First-principles data

[PBEsol] LiAgAl2Se4 [#121]: calculated electronic band gap = 1.5 eV
[LDA] URh2Ge2 [#129] (remark: not the ground state): calculated electronic band gap = 0.0 eV; vs measured: URh2Ge2 (phase not stated): band gap 0 eV (a metal, no gap)
[evGW@r2SCAN] N [#194]: calculated electronic band gap = 15.1 eV; vs measured: N2 (Pa-3): optical gap 8.5 eV (film, 6 K, VUV absorption)
[PBEsol+U] ZrNI, free-standing 2D crystal, same cell size and shape as UNI: calculated electronic band gap = 1.3 eV
[WC] Pt7Co [#225], same cell size and shape as Ru7Co: calculated electronic band gap = 0.0 eV
[HSE06] PbHg5S6 [#156], same cell size and shape as PbCd5S6: calculated electronic band gap = 0.8 eV
[DD-r2SCANH] In6MoO12 [#148]: calculated electronic band gap = 4.0 eV
[r2SCAN] CsPdO6Cl [#149]: calculated electronic band gap = 1.9 eV